Simulation summary

## titanium tantalum silicide (Ti3TaSi8) (space group Cm, #8)
PET-MAD-S 1.6 (machine-learned potential) results
volume: 14.2 Å³/atom

## rhombohedral Al4C3, +1.5% biaxial strain in the (0001) plane
CHGNet 0.3.0 (machine-learned potential) results
volume: 11.9 Å³/atom
measured: unstrained Al4C3 (R-3m): volume = 11.42 Å³/atom (diffraction)

## ZrSSe (space group P-6m2, #187)
PBE+D3(BJ) results
volume: 22.8 Å³/atom

## TiSiC2 (space group P3m1, #156), at 6 GPa
DFT-PBE results
remark: without LO-TO splitting
highest optical phonon frequency at Γ: 820 cm-1

## MnFeTe2, sheet
DFT-HSE06 results
maximum local spin moment: 3.795 Bohr magnetons

## lead zirconium titanium oxide (Pb2ZrTiO6) (space group P4/mmm, #123), at 2.5 GPa
DFT-PBEsol results
calculated minimum direct energy gap: 2.201 eV

## gold cobalt oxide (AuCoO2) (space group R-3m, #166)
DFT-PBEsol results
volume: 10.8 Å³/atom

## Bi2Te2Se (space group R-3m, #166), -4.5% biaxial strain in the (0001) plane
PBE+D3(BJ) results
strain-induced change in total energy: 30.96 meV per atom
mean in-plane normal stress in the tension-positive convention: -3.635 GPa

## ZnSiP2 (space group Ama2, #40)
revPBE results
formation energy from the elements: -0.22 eV per atom
measured: ZnSiP2 (I-42d): formation enthalpy = -123.9 kJ/mol, or -0.321 eV/atom

## Sb (space group Pm-3m)
DFT-PBEsol results
volume: 28.7 Å³/atom
measured: volume = 31.55 Å³/atom (diffraction)

## Y9V8Fe2Ge10 (space group Immm)
DFT-PBE results
maximum local spin moment: 0.050 Bohr magnetons

## Ti-W compound TiW (space group Cmmm, #65), +3.6% uniaxial strain along [001], other dimensions held
DFT-PBE results
softest optical mode frequency at q = 0 (negative if unstable): 134.9 cm-1